DFT results

formula, symmetry, system, theory, remark, result, experimental value
B2O3, #167, "2D sheet, 1 layer", SCAN, -, ionisation energy 7.49 eV, -
V3As2Se3, P31m, "neutral V-on-As antisite, 24-atom cell", PBEsol, doubtful, mean density of states in a window of roughly ±0.4 eV centred on EF 0.804 states/eV per atom; spin polarization near the Fermi level -1.83 %; net μ_spin per cell 2.089 μB; maximum local spin moment 0.868 μB, -
Fe3Co, Pmma, -, PBEsol, -, E_f -0.02 eV/atom, -
Zn, #63, -, PBEsol, -, volume 14.3 A^3/atom, Zn (P63/mmc): volume = 15.21 Å³/atom (diffraction)
Ba2S3, I41md, "(110) surface, 8.6 Å film", PBE+D3(BJ), -, calculated energy gap 2.14 eV, -
MgHf, R-3m, "neutral Hf vacancy, 32-atom cell", r²SCAN, -, average outward relaxation of the first-neighbor shell around the defect 0.011 angstrom; maximum host-atom displacement 0.059 angstrom, -
BiSb3Se2Te4, Pm, "sheet, 1 layer", PBE+rVV10L, -, ionisation energy 5.02 eV, -
yttrium nitride YN, #194, "V_N[0] center, 48-atom cell", PBEsol, -, calculated widest DOS gap near the Fermi level EF 0.539 eV; calculated occupied-unoccupied gap 0.000 eV, undoped YN (Fm-3m): band gap = 1.5 eV
scandium indium nitride ScInN2, #164, "V_Sc[0] center (site 1 of 2), 36-atom cell", LDA, -, maximum local spin moment 0.167 μB, -
HfSi4C5, #82, "(100) surface plane, 7.1 Å film", r²SCAN, -, mean nearest-neighbour (NN) spacing 1.853 angstrom; extent of the slab's atomic coordinates along the surface normal 6.236 angstrom; minimum atomic pair distance r_min 1.762 angstrom, -
RuPdZnPb, P4mm, "neutral Pb-on-Ru antisite, 32-atom cell, from the pure elements", PBEsol, -, formation energy E_f 1.31 eV, -
tin carbide SnC, #186, "V_C[0] center (site 1 of 2), 32-atom cell", HSE06, doubtful, net μ_spin per cell 0.500 μB; maximum local spin moment 0.122 μB, -
titanium sulfide TiS, #194, -, r²SCAN, -, mean density of states in a window of roughly ±0.2 eV centred on EF 0.628 states/eV per atom; mean Fermi speed 2.705 10⁵ m/s, -
CrBr2Cl, -, 2D sheet, PW91, doubtful: the cell and its end members may not have kept one structure, ΔE_mix vs. isostructural 2D CrCl3 and 2D CrBr3 2.677 meV per atom, -
Al3Ga2B3N8, #6, -, PBEsol, -, mean electronic dielectric constant ε∞ 5.167; directionally averaged long-wavelength refractive index 2.273, -
Cr2VSe2Te4, #12, "2D sheet, 1 layer", LDA, -, magnetic moment 0.00 Bohr magnetons per atom, -